1. Na2O [Fm-3m]: PBEsol K_0 49 GPa [experiment: bulk modulus 55.6 GPa (synchrotron powder X-ray diffraction in a diamond anvil cell)]